r2SCAN gives C15 HfZn2 (Fd-3m) (remark: doubtful: the average over energy may be far from the value at the Fermi level itself, and can even change the other way) an average DOS within approximately ±0.4 eV of the Fermi level of 0.851 states/eV per atom.
HSE06 predicts that a neutral Se vacancy in a sheet of Al2SeS (36-atom cell) (remark: doubtful) has an ionization energy of 6.03 eV.
PBEsol gives a Se-for-Cl substitution in trigonal Mg2AsCl (P3m1) (at a (0001) biaxial strain of -1.2% (ordered structure's axes), site fraction 1/9) a cell length a of 3.984 angstrom, a c-axis lattice parameter of 6.608 angstrom, a mean shortest interatomic distance from the doping site of 2.507 angstrom and an atomic volume change ΔΩ/Ω0 of 1.055 %.
LDA gives the neutral O interstitial in rhombohedral Hf5CN4 (R-3m) (30-atom host supercell) an average DOS within approximately ±0.4 eV of the Fermi level of 0.222 states/eV per atom.
LDA gives the (010) surface of K2AgTaS4 (Fddd) (13.5 Å film) a conduction band minimum below the vacuum level of 3.27 eV.
PET-OMAD-S (machine-learned potential) gives the (11-20) surface of InAlAsSb (R3m) (3.9 Å film) a surface energy of 0.34 J m⁻².
PBE predicts that the (001) facet of orthorhombic YSc2N3 (Cmcm) (7.0 Å thick) has a conduction band minimum below the vacuum level of 2.83 eV.
PBE+D3(BJ) gives a 2D form of trigonal Pt3SSe2Te3 (P3m1) (1-layer) a formation energy per atom of -0.28 eV atom⁻¹.
MACE-MPA-0 (machine-learned potential) gives a neutral Pb vacancy defect in tetragonal lead(II) telluride (I4/mmm) (+1% biaxial (001) strain, 32-atom supercell, Pb-rich conditions) a formation energy E_f of 1.57 eV.
PBE gives monoclinic Ta3Ge2Si4 (C2) an average volume per atom of 15.2 Å³/atom.
PBEsol gives the (010) facet of orthorhombic ordered W0.5Mo0.5Si2 (Cmmm) (15.6 Å thick) a workfunction of 4.49 eV.
PBE+D3(BJ) predicts that a 2D form of 1T-titanium diselenide (P-3m1) (4-layer-thick film) has a workfunction of 5.34 eV.
PBE predicts that a neutral Ti vacancy in Zn2TiO4 (P4122) (28-atom cell) has a theoretical maximum bandgap in the neighbourhood of the Fermi energy of 1.956 eV and a theoretical ε(lowest unoccupied) − ε(highest occupied) of 0.000 eV. As measured, undoped Zn2TiO4 (cubic inverse spinel, Fd-3m) has an optical gap of 3.56 eV (direct Tauc plot, phase assigned within multiphase powder, diffuse reflectance Tauc plot).
LDA gives the (001) facet of monoclinic scandium aluminate (C2/m) (6.4 Å thick) a theoretical Eg (direct) of 3.827 eV.
SevenNet-0 (machine-learned potential) gives triclinic TiHfTaNbO8 (P-1) a θD^el of 439.0 K.
PBEsol predicts that a Li-for-Mg substitution (7-fold site) in alpha-magnesium antimonide (1 out of 27) has a theoretical ε(lowest unoccupied) − ε(highest occupied) of 0.000 eV.
optB88-vdW predicts that a 2D form of α-tin monoselenide (4-layer-thick film) (remark: doubtful: the k-points may have missed a band edge, or a crossing of bands) has a conduction band minimum below the vacuum level of 3.76 eV. When SnSe (orthorhombic (GeS-type, Pnma)) is measured, the electron affinity is 4.03 eV ((100) face, photoemission plus optical absorption).
r2SCAN gives the (100) facet of tetragonal lithium orthoantimonate (I4/mmm) (8.3 Å thick) a conduction band minimum below the vacuum level of 3.49 eV.
PBEsol predicts that monoclinic TiV2TaO8 (Pm) has an average DOS within approximately ±0.4 eV of the Fermi level of 0.348 states/eV per atom, a spin polarisation in the vicinity of the Fermi level of 92.52 % and a max. atomic spin moment ms of 1.419 Bohr magnetons.
PW91 predicts that hexagonal PbVSe3 (P6_3/mmc) has a theoretical electronic band gap of 0.00 eV.
rev-vdW-DF2 predicts that a neutral Ge vacancy defect (next to 3 Te) in monoclinic SnGe4STe4 (Cm) (30-atom cell, μi = μi(pure element)) (remark: doubtful: it includes the strain energy of another functional's geometry) has a formation energy E_f of 0.68 eV.
LDA predicts that the (11-20) facet of trigonal LiBSe2 (P3m1) (5.3 Å thick) has an ionization energy of 5.25 eV.
PBEsol predicts that the (110) surface of PtNiGeSi (P4mm) (9.4 Å film) has an average nearest-neighbor distance of 2.401 angstrom, a distance between the top and bottom atomic planes of the slab of 7.297 angstrom and a shortest interatomic distance d_min of 2.332 angstrom.
LDA gives the (001) facet of monoclinic Ba2MnO3 (C2/c) (19.0 Å thick) (remark: not the ground state) an ionization energy of 1.94 eV.